Computed values

Measurements on LiSbO3 (Pnna) find a volume of 10.78 Å³/atom (diffraction). Calculations on LiSbO3 [R-3] with DFT (PBE) yield a mean atomic volume of 11.9 Å3/atom.

With r2SCAN meta-GGA, we obtain for EuZnBiSb [I4/mmm] a mean atomic volume of 27.5 Å3/atom.

Experimentally, LiTiS2 (P-3m1) has a volume of 16.03 Å³/atom (diffraction). With DFT (PBE), we obtain for spinel LiTiS$_2$ a mean atomic volume of 15.9 Å3/atom.

When CaSiO3 (P-1) is measured, the volume is 12.18 Å³/atom (diffraction). Calculations on CaSiO3 [I4/mcm] with DFT (PBE) yield a mean atomic volume of 9.4 Å3/atom.